Computed values

Compound & Symmetry & System & Functional & Result & lab value \\
\hline
cubic diamond (C) & - & substitutional boron, 1 out of 54 & DFT-PBEsol & a-axis lattice constant 3.564 Å; mean dopant-site bond length (CN = 4) 1.583 Å; atomic volume change ΔΩ/Ω0 0.578 % & - \\
Ni3Ga4 & C2/m & - & DFT-PBE & a-axis lattice constant 11.61 Å; b 3.847 Å; cell parameter along the c axis 4.832 Å; mass density 7.295 g/cm^3; mean nearest-neighbor separation 2.437 Å; β angle of the conventional unit cell 106.3 ° & - \\
L12 Ni3Mn & Pm-3m & Al substituting for Mn, 1 in 8 & DFT-PBEsol & a-axis lattice constant 3.507 Å; mean dopant-site bond length (CN = 12) 2.484 Å; atomic volume change ΔΩ/Ω0 0.191 % & - \\
Al₄SnO₈ & C2/m & lead-for-aluminum substitution (6-fold site), x_Pb = 8.33% & DFT-PBEsol & a-axis lattice constant 11.92 Å; b 3.062 Å; cell parameter along the c axis 9.470 Å; mean dopant-site bond length (CN = 6) 2.278 Å; atomic volume change ΔΩ/Ω0 4.982 % & - \\
Fe5Ni2 & C2/m & - & DFT-PBEsol & a-axis lattice constant 8.238 Å; b 2.434 Å; cell parameter along the c axis 7.682 Å; mass density 8.626 g/cm^3; mean nearest-neighbor separation 2.428 Å; β angle of the conventional unit cell 97.53 ° & - \\
tetragonal WSi2 & I4/mmm & under -1.2% of biaxial strain in the (001) plane & DFT-PBEsol & a-axis lattice constant 3.165 Å; cell parameter along the c axis 7.856 Å & unstrained WSi2 (I4/mmm): a = 3.211 Å \\
HfSnO4 & Pmn21 & - & DFT-PBEsol & a-axis lattice constant 3.207 Å; b 9.606 Å; cell parameter along the c axis 4.806 Å; mass density 8.101 g/cm^3; mean nearest-neighbor separation 2.071 Å; mean Sn–neighbor distance (6 nearest neighbors) 2.072 Å & - \\
Ba₂ZnGe₂O₇ & P4̄2₁m & - & DFT-r2SCAN & a-axis lattice constant 8.372 Å; cell parameter along the c axis 5.573 Å & - \\
Sn₂SiGeC₄ & P4̄m2 & - & DFT-PBEsol & a-axis lattice constant 3.347 Å; cell parameter along the c axis 9.541 Å & - \\
WAl₄ & I4/m & - & DFT-PBE & a-axis lattice constant 6.562 Å; cell parameter along the c axis 3.580 Å & - \\
CdZnSeS & Pmm2 & phosphorus-for-sulfur substitution, 1 out of 8 & DFT-PBE & a-axis lattice constant 4.062 Å; b 4.120 Å; cell parameter along the c axis 5.895 Å; mean dopant-site bond length (CN = 4) 2.424 Å; atomic volume change ΔΩ/Ω0 -0.004 % & - \\
Ge2Si & C2/m & - & DFT-r2SCAN & a-axis lattice constant 13.10 Å; b 3.954 Å; cell parameter along the c axis 5.586 Å; mass density 4.399 g/cm^3; mean nearest-neighbor separation 2.386 Å; β angle of the conventional unit cell 115.2 ° & - \\